DFT results

Calculations on trigonal Mo2SSeTe2 in #156 with PBE+D3(BJ) yield a V/N of 21.0 Å³ per atom.
With GGA-PBEsol, we obtain for monoclinic Ti2PdNiSi4 (titanium palladium nickel silicide) in #6 (at 3 GPa) a V/N of 13.6 Å³ per atom.
With PBE+D3, we obtain for tetragonal C in #96 a V/N of 5.6 Å³ per atom. As measured, C (Fd-3m) has a volume of 5.67 Å³/atom (313 K, diffraction).
With PET-OMAD-S (machine-learned potential), we obtain for rhombohedral Ge2SSe in #166 a V/N of 20.2 Å³ per atom.